Calculated properties

formula  symmetry  system  method  remark  result  lab value
Mn4CuC2As  P-6m2  -  BEEF-vdW  -  electronic density of states near the Fermi level (within about 0.2 eV) 0.490 states/eV per atom; near-EF spin polarization -43.33 %; maximum local spin moment 2.397 Bohr magnetons  -
TaZr5  P-62m  -  DFT-PBEsol  -  electronic density of states near the Fermi level (within about 0.2 eV) 1.345 states/eV per atom  -
AgAl4CuNiPt  Pmmm  -  vdW-DF-C09  -  electronic density of states near the Fermi level (within about 0.2 eV) 0.221 states/eV per atom  -
C2La2Mn  I4/mmm  -  AM05  -  electronic density of states near the Fermi level (within about 0.2 eV) 0.714 states/eV per atom; near-EF spin polarization -26.64 %; maximum local spin moment 1.438 Bohr magnetons  -
As2In3Sb  P-3m1  -1.2% axial strain in the [0001] direction  AM05  -  electronic density of states near the Fermi level (within about 0.2 eV) 0.476 states/eV per atom  -
hcp copper  P63/mmc  -  HSE03  -  electronic density of states near the Fermi level (within about 0.2 eV) 0.260 states/eV per atom; average Fermi velocity 12.66 10⁵ m/s; total energy with respect to the face-centered cubic phase 10.40 meV atom⁻¹  -
Ni5Ru3  Cmmm  lattice parameters set to Fe3Ni5 values  TM  -  electronic density of states near the Fermi level (within about 0.2 eV) 1.353 states/eV per atom  -
AgIrO6Pd2  R3  -  DFT (r2SCAN)  -  electronic density of states near the Fermi level (within about 0.2 eV) 0.567 states/eV per atom  -
FeSi2  P6/mmm  -  HISS  -  electronic density of states near the Fermi level (within about 0.2 eV) 0.250 states/eV per atom; near-EF spin polarization -6.99 %; maximum local spin moment 3.238 Bohr magnetons; ΔE relative to Cmce 292.3 meV atom⁻¹  -
ordered Ge0.8Si0.2C  R3m  -  DFT (LDA)  -  electronic density of states near the Fermi level (within about 0.2 eV) 0.161 states/eV per atom  -
BiGa2Sr2  Cmmm  +3% biaxial strain in (001), no Poisson relaxation  r2SCAN+SOC  -  electronic density of states near the Fermi level (within about 0.2 eV) 0.525 states/eV per atom; elastic strain energy 14.16 meV atom⁻¹; mean in-plane stress σ∥ (positive = tensile) 2.478 GPa  -
CoPt2  I4/mmm  biaxially strained by +2% in the (001) plane  DFT (LDA)  -  electronic density of states near the Fermi level (within about 0.2 eV) 1.075 states/eV per atom; average Fermi velocity 3.843 10⁵ m/s; near-EF spin polarization -39.79 %; maximum local spin moment 1.912 Bohr magnetons  -
CCu3S4  I-42m  +0.5% axial strain in the [001] direction  r2SCAN+D3(BJ)-ATM  doubtful: the average over energy may be far from the value at the Fermi level itself, and can even change the other way  electronic density of states near the Fermi level (within about 0.2 eV) 0.621 states/eV per atom  -
CoFeLa2Si4  Amm2  -  N12  -  electronic density of states near the Fermi level (within about 0.2 eV) 0.509 states/eV per atom  -
Co5NbW4  P4/mmm  -  r2SCAN-L  -  electronic density of states near the Fermi level (within about 0.2 eV) 1.325 states/eV per atom  -
BLaPd3  Pm-3m  lattice parameters set to YbPd3B values  LDA+U  -  electronic density of states near the Fermi level (within about 0.2 eV) 0.875 states/eV per atom  -
Zr3AlN  Cmcm  -  DFT-PBEsol  -  electronic density of states near the Fermi level (within about 0.2 eV) 0.627 states/eV per atom  -
Sc4ZrAg5  P4/mmm  -  WC  -  electronic density of states near the Fermi level (within about 0.2 eV) 0.970 states/eV per atom  -
CaTi2In4  I4/mmm  -  DFT (r2SCAN)  -  electronic density of states near the Fermi level (within about 0.2 eV) 0.839 states/eV per atom; Hill shear modulus 43.77 GPa; E_VRH 109.9 GPa; elastic constant C11 117.7 GPa; elastic constant C12 61.91 GPa; elastic constant C13 48.19 GPa  -
AlNb2Ru4Ti  R-3m  biaxially strained by -1% in the (0001) plane  r2SCAN+D3(BJ)-ATM  -  electronic density of states near the Fermi level (within about 0.2 eV) 0.312 states/eV per atom; elastic strain energy 3.969 meV atom⁻¹; mean in-plane stress σ∥ (positive = tensile) -4.372 GPa  -
CrPt5  P4/mmm  -  vdW-DF2  -  electronic density of states near the Fermi level (within about 0.2 eV) 1.497 states/eV per atom; near-EF spin polarization 9.76 %; maximum local spin moment 0.996 Bohr magnetons  -
Pd3Pt2Si4  P3m1  pressurized to 5 GPa  DFT (LDA)  -  electronic density of states near the Fermi level (within about 0.2 eV) 0.372 states/eV per atom  -
N3NbTaTi  P3m1  -  DFT-PBEsol  -  electronic density of states near the Fermi level (within about 0.2 eV) 0.433 states/eV per atom  -
AlTa2V3  P4/mmm  -  DFT (r2SCAN)  -  electronic density of states near the Fermi level (within about 0.2 eV) 0.966 states/eV per atom; Hill shear modulus 59.24 GPa; E_VRH 159.8 GPa; elastic constant C11 250.6 GPa; elastic constant C12 158.7 GPa; elastic constant C13 122.9 GPa  -
Mn3FeNi2  P4/mmm  -  LDA (VWN)  -  electronic density of states near the Fermi level (within about 0.2 eV) 1.121 states/eV per atom; near-EF spin polarization 7.47 %; maximum local spin moment 3.210 Bohr magnetons  -
CdPt2Sc  Fm-3m  -  DFT-PBEsol  -  electronic density of states near the Fermi level (within about 0.2 eV) 0.476 states/eV per atom; average Fermi velocity 7.431 10⁵ m/s  -
Ta8Ge  I4/mmm  on the lattice of Ta8In  AM05  -  electronic density of states near the Fermi level (within about 0.2 eV) 1.005 states/eV per atom  -
AgPt6Zr  P4/mmm  biaxially strained by -2.4% in the (001) plane  DFT (r2SCAN)  -  electronic density of states near the Fermi level (within about 0.2 eV) 0.768 states/eV per atom; elastic strain energy 16.66 meV atom⁻¹; mean in-plane stress σ∥ (positive = tensile) -7.566 GPa  -
Ga2YZn  P4/nmm  lattice parameters set to YZnSn2 values  DFT-PBEsol  -  electronic density of states near the Fermi level (within about 0.2 eV) 0.672 states/eV per atom  -
Cd2Hg2KSb3  R-3m  lattice parameters set to KCd2Hg2As3 values  SCAN+rVV10  -  electronic density of states near the Fermi level (within about 0.2 eV) 0.146 states/eV per atom  -
HfInPd2  P4/mmm  +0.75% axial strain in the [100] direction  DFT (LDA)  -  electronic density of states near the Fermi level (within about 0.2 eV) 0.507 states/eV per atom; average Fermi velocity 4.056 10⁵ m/s; elastic strain energy 0.268 meV atom⁻¹; applied uniaxial stress (σ > 0 for tension) 0.566 GPa  -
Fe2Np  Fd-3m  -  r2SCAN+SOC  doubtful  electronic density of states near the Fermi level (within about 0.2 eV) 1.485 states/eV per atom; maximum local spin moment 3.609 Bohr magnetons; largest absolute orbital contribution to an atom's magnetic moment 1.386 Bohr magnetons  ordered moment 1.35 μB (polycrystal, for Fe, neutron diffraction)